Simulation summary

formula, space group, system, method, remark, result, measured
GaSe, -, "free-standing 2D crystal, uniaxial strain of +1.5% in the sheet plane, transverse to the shortest primitive vector", r2SCAN+D3(BJ)-ATM, -, strain energy 1.669 meV atom⁻¹; 2D uniaxial stress σ (positive in tension) 1.157 N/m, -
GeSb2Te4, -, "free-standing 2D crystal, +3% in-plane biaxial strain", CHGNet 0.3.0 (machine-learned potential), -, strain energy 3.627 meV atom⁻¹; mean in-plane 2D stress (positive = tensile) 0.707 N/m, -
trigonal Ti2VSnSe8, P-3m1, -2.4% biaxial strain parallel to (0001), PBE+D3(BJ), -, density of electronic states g(E) within roughly 0.4 eV on either side of the Fermi level 0.408 states/eV per atom; spin polarization ratio near the Fermi energy 25.13 %; highest spin magnetic moment among all atomic sites 1.110 μB; strain energy 10.70 meV atom⁻¹; mean in-plane normal stress in the tension-positive convention -3.294 GPa, -
Pb2HfTiO6, I4/m, -, GGA-PBE, without LO-TO splitting, ω_max(Γ) 775 cm-1, -
trigonal Cd4Hg2S3Se3, P3m1, -, Stillinger-Weber (force field), -, mean atomic volume 26.3 A^3/atom, -
trigonal AlPAs2, P-3m1, -, rVV10, -, mean atomic volume 23.1 A^3/atom, -
trigonal In3GaSb4, P3m1, -, PET-MAD-S 1.6 (machine-learned potential), -, mean atomic volume 33.5 A^3/atom, -
W2MoS6, -, "free-standing 2D crystal, +0.5% in-plane biaxial strain", GGA-PBEsol, -, E_vac − E_VBM 5.84 eV, -
CuAu-ordered InGaP2, P-4m2, "(001) in-plane biaxial strain of +2%, no out-of-plane cell relaxation", GFN1-xTB (tight binding), -, strain energy 9.002 meV atom⁻¹; mean in-plane normal stress in the tension-positive convention 2.867 GPa, -
orthorhombic Nb3VO8, Cmmm, uniaxial strain ε = -1.2% along [001], PET-OMat-S (machine-learned potential), -, mean atomic volume 12.0 A^3/atom, -
trigonal Sn3Ge5, P3m1, external pressure of 2 GPa, GGA-PBEsol, -, mean atomic volume 26.2 A^3/atom, -
cubic CoPdSi, F-43m, -, PET-OMat-S (machine-learned potential), -, polycrystalline longitudinal sound velocity 5.622 km s⁻¹; vt (polycrystal) 2.713 km s⁻¹; elastic Debye temperature θD 377.6 K, -
trigonal FePtNi, P3m1, +3% biaxial strain parallel to (0001), GGA-PBEsol, -, density of electronic states g(E) within roughly 0.2 eV on either side of the Fermi level 0.951 states/eV per atom; Fermi-surface average of vF 3.616 10⁵ m/s; spin polarization ratio near the Fermi energy -60.99 %; highest spin magnetic moment among all atomic sites 2.868 μB; strain energy 28.05 meV atom⁻¹; mean in-plane normal stress in the tension-positive convention 11.32 GPa, -
rhombohedral YAlO3, R32, uniaxial strain ε = +2.4% along [1-100], GGA-PBEsol, -, unit cell dimension a 5.421 angstrom; unit-cell edge length c 13.66 angstrom; theoretical density 4.775 g/cm^3; mean nearest-neighbour (NN) spacing 1.998 angstrom; smallest first-neighbour distance of aluminum 1.944 angstrom; longest Al–X distance (X = first-shell neighbor) 2.007 angstrom, "unstrained YAlO3 (orthorhombic perovskite, Pnma): density = 5.35 g/cm³"
monoclinic SnTeClI, Cm, -, PBE+D3, doubtful: it includes the strain energy of another functional's geometry, E_form -0.44 eV atom⁻¹, -
rhombohedral Ba2PCl, R-3m, -1.5% biaxial strain parallel to (10-10), GGA-PBEsol, doubtful, static dielectric constant κ 16.6, -
orthorhombic Nb2O5, Pmm2, -, MACE-MPA-0 (machine-learned potential), -, mean atomic volume 13.1 A^3/atom, Nb2O5 (C2/c): volume = 11.91 Å³/atom (diffraction)
TiTaSiGe, Pmmm, "+2% uniaxial strain along [100], other dimensions held", GGA-PBE, -, mean nearest-neighbour (NN) spacing 2.629 angstrom; smallest first-neighbour distance of germanium 2.613 angstrom; longest Ge–X distance (X = first-shell neighbor) 3.031 angstrom, -
rhombohedral ScAlO3, R3m, -, GGA-PBEsol, -, mean atomic volume 10.4 A^3/atom, "ScAlO3 (Pnma): volume = 9.30 Å³/atom (293 K, diffraction)"
tetragonal CaHBr, P4/nmm, "(001) in-plane biaxial strain of +2%, no out-of-plane cell relaxation", r2SCAN+D3(BJ), -, lowest ω_opt(Γ) (< 0 if imaginary) 78.96 cm-1, -
MgZn2S3, P3m1, "+3% biaxial strain in the (0001) plane, other dimensions held", PET-OMAD-S+D3(BJ) (machine-learned potential), without LO-TO splitting, ω_max(Γ) 363 cm-1, -
monoclinic Cu4SiCO6, C2, external pressure of 8 GPa, HSE03, -, theoretical band gap Eg 2.74 eV, -
tetragonal SnGeSi6, P-42m, -, GGA-PBE, -, unit cell dimension a 5.644 angstrom; unit-cell edge length c 5.655 angstrom; theoretical density 3.317 g/cm^3; mean nearest-neighbour (NN) spacing 2.422 angstrom, -
GeSiO4, C2, -, GGA-PBEsol, -, smallest first-neighbour distance of germanium 1.758 angstrom; longest Ge–X distance (X = first-shell neighbor) 1.773 angstrom, -
cubic BaTiO3, -, +1.6% biaxial strain parallel to (001), GW (G0W0 from PBEsol), -, theoretical minimum vertical band gap 3.170 eV, "unstrained BaTiO3 (Pm-3m): band gap = 3.41 eV (thermal gap from high-temperature equilibrium conductivity (above 600 C), conductivity minimum vs PO2)"
rutile SnO2, P42/mnm, sheared by +2.25% between the [100] and [001] axes, GGA-PBEsol, -, me* 0.18 m0, unstrained SnO2 (P42/mnm): electron mass = 0.3 m_e (density-of-states)
Al3Nb3C4, P3m1, at 5 GPa, r²SCAN, -, mean atomic volume 12.2 A^3/atom, -
Ga2NP, P3m1, -, GGA-PBE, -, density of electronic states g(E) within roughly 0.2 eV on either side of the Fermi level 0.080 states/eV per atom, -
monoclinic SbP4TaO10, Pc, -1% biaxial strain parallel to (010), GGA-PBE, -, mean atomic volume 15.3 A^3/atom, -
Ga3Al3N5As, Cm, -1% biaxial strain in the (001) plane, r²SCAN, -, density of electronic states g(E) within roughly 0.4 eV on either side of the Fermi level 0.041 states/eV per atom, -
AgBF4, Cmcm, on the lattice of NaBF4, GGA-PBEsol, -, lowest ω_opt(Γ) (< 0 if imaginary) -28.58 cm-1; direction-averaged optical dielectric constant 2.327; long-wavelength index of refraction (isotropic average) 1.526, -
CrB-type NdGa, -, -, PET-OMat-S (machine-learned potential), -, mean atomic volume 26.5 A^3/atom, volume = 26.04 Å³/atom (diffraction)